Computed values

[DFT-r2SCAN] Ba₂RuO₆ (space group Cm): V/N = 14.7 Å3/atom
[r2SCAN+U] Ti₂O₃ (space group Pbcn): V/N = 10.4 Å3/atom; vs experiment: Ti2O3 (R-3c): volume 10.53 Å³/atom (diffraction)
[DFT-r2SCAN] Zn₃TeO₆ (space group R3): V/N = 10.7 Å3/atom; vs experiment: Zn3TeO6 (C2/c): volume 11.32 Å³/atom (293 K, diffraction)
[DFT-r2SCAN] ZnGeO₃ ilmenite: V/N = 9.9 Å3/atom
[DFT-r2SCAN] EuHfF7 (space group P21): V/N = 15.9 Å3/atom
[DFT-r2SCAN] NbIn2Sn (space group P-1), no spin: V/N = 24.0 Å3/atom
[DFT-r2SCAN] YFeScCrN₄ (space group P2₁/m): V/N = 10.9 Å3/atom
[DFT-r2SCAN] Co₃Cu₃H₂ (space group P-3m1): V/N = 9.0 Å3/atom
[r2SCAN+U] Li5V3O6F2 (space group Pmma): V/N = 8.8 Å3/atom
[r2SCAN+rVV10] Mn₂SiTe₄ (space group I-4): V/N = 30.6 Å3/atom
[DFT-r2SCAN] Ca₂SnPF₃ (space group P6₃mc): V/N = 18.1 Å3/atom
[vdW-DF3-opt2] α-SnSe: V/N = 27.0 Å3/atom; vs experiment: SnSe (Fm-3m): volume 27.27 Å³/atom (diffraction)
[DFT-r2SCAN] YZn₄Ge₂ (space group Cmc2₁): V/N = 18.1 Å3/atom
[DFT-r2SCAN] Y₁₁Sb₅O₂₈ (space group Pm): V/N = 13.3 Å3/atom
[r2SCAN+rVV10] CuMoTe2S6 (space group Pca21): V/N = 21.1 Å3/atom
[r2SCAN+U] RbFeO₂ (space group P2₁): V/N = 18.9 Å3/atom; vs experiment: RbFeO2 (Pbca): volume 16.86 Å³/atom (298 K, diffraction)
[DFT-r2SCAN] ZrGeO (space group Cmcm): V/N = 15.0 Å3/atom
[r2SCAN+rVV10] CoPt₂IrTe₆ (space group R3m): V/N = 23.2 Å3/atom
[DFT-r2SCAN] Ni4Pd11ZnSe2 (space group P4/mmm): V/N = 14.8 Å3/atom
[r2SCAN+U] Ti₂RuO₅ (space group C2/c): V/N = 10.6 Å3/atom
[r2SCAN+rVV10] PdC (space group P2₁/m), treated as non-magnetic: V/N = 11.7 Å3/atom
[r2SCAN+rVV10] BiSeO₂ (space group P-1): V/N = 18.0 Å3/atom
[r2SCAN+rVV10] ScNiZn3Bi4 (space group R3m): V/N = 26.4 Å3/atom
[r2SCAN+rVV10] GaSnTaO₆ (space group P2/c): V/N = 11.1 Å3/atom